Simulation summary

Compound; Symmetry; Case; Functional; Remark; V/N [A^3/atom]; experiment
TiPt2Se5Te; Cm; -; rev-vdW-DF2; -; 23.2; -
Ta4Ru5; I4/mmm; -; PET-OMat-S (machine-learned potential); -; 15.9; -
PuCo2Si2; Fmmm; uniaxial [100] strain of +1.5%; PBEsol; -; 14.3; -
Ti2InN; R3m; -; PBEsol; -; 14.0; -
Co2Ni3Si10; Immm; -; GFN1-xTB (tight binding); -; 14.3; -
YSi3; Cmcm; at 2 gigapascals; PBEsol; -; 18.0; -
ordered In0.2Ga0.4Al0.4P; C222_1; -; PBEsol; -; 21.2; -
SeS; P1; -; rev-vdW-DF2; doubtful: it relaxed to a cell whose proportions differ from the given one's by over 8%; 24.2; -
Ca2IrNi3P4; P-4m2; at 8 gigapascals; PBEsol; -; 13.7; -
AuAlTi2O6; P4/mmm; at 9 gigapascals; r2SCAN; -; 10.5; -
A15 Nb3Sn; -; -; PBEsol; -; 18.2; volume 18.33 Å³/atom (diffraction)
InB3NP3; Pm; -; PBEsol; -; 13.1; -